Simulation summary

According to PET-OMat-S (machine-learned potential), FeTaO2Se2 in P2/m has a shear modulus (Hill average) of 46.15 GPa, a Young's modulus (Hill average) of 120.3 GPa, a Poisson's ratio (Hill average) of 0.304, a longitudinal speed of sound in a polycrystal of 4.821 km/s, a transverse speed of sound in a polycrystal of 2.560 km/s and an elastic Debye temperature of 332.7 K. At the LDA (VWN) level, BP in P-6m2 (+1% biaxial strain in the (0001) plane) shows a mean electron mass of 0.33 electron masses. As measured, unstrained BP (zincblende, F-43m) has an electron mass of 0.67 m_e (300 K). At the PBEsol level, CdZn₃O₄ in Cm ((001) biaxial strain, ε = +3.6%) shows a volume of 13.1 Å³ per atom. At the LDA level, Se in Pbam (remark: doubtful: it includes the strain energy of another functional's geometry) shows an energy relative to the P3121 structure of 79.30 meV/atom. According to PBE, a two-dimensional crystal of ZrSnTe₄ has a work function of 5.15 eV. At the PET-MAD-S 1.6+D3(BJ) (machine-learned potential) level, AlBP₂ in P6̄m2 shows an energy of formation of 0.38 eV per atom. According to MACE-MPA-0 (machine-learned potential), B2 LuAg (remark: without LO-TO splitting) has a top optical phonon of 91 cm⁻¹. At the PBE+D3(BJ) level, WZrS2Te2 in Pm shows a density of states within about 0.4 eV of the Fermi level of 0.321 states/eV per atom. At the GFN1-xTB (tight binding) level, α-Si₃N₄ in P31c (remark: doubtful) shows a hole mass (harmonic mean over directions) of 2.505 m_e. At the PBEsol+D3(BJ) level, AsI₃ in R3̄ (remark: doubtful) shows a hole mass (harmonic mean over directions) of 1.164 m_e. At the PBEsol level, FeNi in Pm3̄m shows a density of states within about 0.2 eV of the Fermi level of 1.570 states/eV per atom, a mean Fermi velocity of 2.430 10⁵ m/s, a spin polarisation near the Fermi level of -81.56 % and a largest spin moment on one atom of 2.742 μB. Experimentally, Fe0.5Ni0.5 (alloy, Fm-3m) has an ordered moment of 2.54 μB (single crystal, for Fe, 300 K, disordered, neutron scattering). At the RPBE+D3 level, Au shows a density of states within about 0.2 eV of the Fermi level of 0.293 states/eV per atom, a mean Fermi velocity of 13.32 10⁵ m/s, an elastic constant C11 of 109.6 GPa, an elastic constant C12 of 114.7 GPa and an elastic constant C44 of 21.64 GPa. Experimentally, it has a C11 of 191 GPa (cubic, single crystal, 298 K, adiabatic), a C12 of 163.8 GPa (fcc, single crystal, 298 K, adiabatic) and a C44 of 42.3 GPa. According to SevenNet-l3i5 (machine-learned potential), Ag₂CuIn in Pmm2 has a volume of 17.5 Å³ per atom. At the MACE-MPA-0 (machine-learned potential) level, Li₂SrTa₂S₇ in I4/mmm (remark: doubtful: it relaxed to a cell whose proportions differ from the given one's by over 8%) shows a volume of 21.8 Å³ per atom. At the WC level, YNi5 in P6/mmm (remark: doubtful: the smearing may have much effect on the result) shows a spin polarisation near the Fermi level of -6.84 % and a largest spin moment on one atom of 0.179 μB. According to PBEsol, WMoB₄ in P6̄m2 has a density of states within about 0.4 eV of the Fermi level of 0.285 states/eV per atom and an energy relative to the P-3m1 order with 14% unlike pairs of 1.332 meV/atom. At the revPBE+D3(BJ) level, Cu6Hg3As4S12 in R3 (+1% uniaxial strain along [0001]) shows a calculated band gap of 0.50 eV. At the PET-OMAD-S (machine-learned potential) level, MgGePAs in R3m shows a lowest optical phonon at the zone centre (negative if imaginary) of 56.58 cm⁻¹. At the HSE06@PBE level, Cs4InNbBr12 in R-3m (-0.8% uniaxial strain along [11-20]) shows a calculated band gap of 2.02 eV. At the LDA level, CrN in I4/mmm ((001) biaxial strain, ε = +2.4%) (remark: doubtful: the average over energy may be far from the value at the Fermi level itself, and can even change the other way) shows a density of states within about 0.4 eV of the Fermi level of 0.783 states/eV per atom. According to PBE, rorisite (CaFCl) ((100) biaxial strain, ε = +3.6%) has a lowest optical phonon at the zone centre (negative if imaginary) of 104.6 cm⁻¹, a mean electronic relative permittivity of 2.948 and a long-wavelength refractive index (mean over directions) of 1.717. Experiment gives unstrained CaFCl (P4/nmm) a refractive index of 1.635 (at 589 nm, along c). At the optB88-vdW level, MoSTe in R3m ((0001) biaxial strain, ε = -1.6%) shows a lowest optical phonon at the zone centre (negative if imaginary) of 157.6 cm⁻¹. At the PBE level, Cd3HgS2Se2 in Pmm2 (remark: doubtful: the gap is so narrow that the bands may be inverted) shows a mean electron mass of 0.04 electron masses. At the WC level, Mn₂FeCo₉ in P4/mmm shows a density of states within about 0.4 eV of the Fermi level of 1.532 states/eV per atom, a spin polarisation near the Fermi level of -14.83 % and a largest spin moment on one atom of 2.590 μB.